DFT results

Al₃PdSc₃Ge₂ (P-62m), (10-10) slab; r²SCAN+rVV10; work function φ 3.39 eV
ZrSnF6 (P2/c); r²SCAN; atomic volume 14.0 Å3/atom [lab value: volume = 13.83 Å³/atom (295 K, diffraction)]
Cd4ZnS5 (R3m); r²SCAN+rVV10; elastic shear modulus 18 GPa; Young's modulus 49 GPa
MnZrSi (Pnma), (112) slab; r²SCAN; work function φ 4.13 eV
Bi₈Zn₃La₄ (I-42m); r²SCAN+rVV10; ΔH_f -0.71 eV per atom
Na2AlRhO4 (C2/m); r²SCAN; atomic volume 10.0 Å3/atom
Ni5ZrO4(BO3)2 (Pnma); r²SCAN+U; density ρ 5.33 g/cm^3; decomposition energy ΔE_d (compound minus competing phases) 3 meV/atom
ordered Hf₀.₅Ti₁.₅Si (Fmm2), (110) slab; r²SCAN; work function φ 3.59 eV
Th₅Ge₃ (P6₃/mcm), (11-22) slab; r²SCAN+rVV10; surface energy γ 1.42 J/m2
IrCo₈ (I4/mmm), dilute Ge solute; r²SCAN; dissolution energy of germanium -0.01 eV; enthalpy of solution of Ge at saturation 0.66 eV; change in crystal volume on incorporating a single germanium impurity -2.5 Å³
Bi₄ZnLa₂ (P-4m2); r²SCAN; atomic volume 31.0 Å3/atom
Y3Au3Sb4 (I-43d); r²SCAN+rVV10; ΔH_f -0.94 eV per atom
Zr3CBi (Pnma); r²SCAN; magnetic moment 0.00 μB per atom
HgAg₂SiTeSe₃ (Cm); the study of doping limits (r²SCAN+rVV10, against HSE06's band edges); n-type Fermi-level pinning position below the conduction band edge 0.26 eV; E_pin(p-type) − E_VBM 0.17 eV
Ag₃Pd₄ (R-3m), (10-17) slab; r²SCAN; work function φ 4.87 eV
NiGe3S8F48 (C2/m); r²SCAN+rVV10; elastic shear modulus 6 GPa; Young's modulus 17 GPa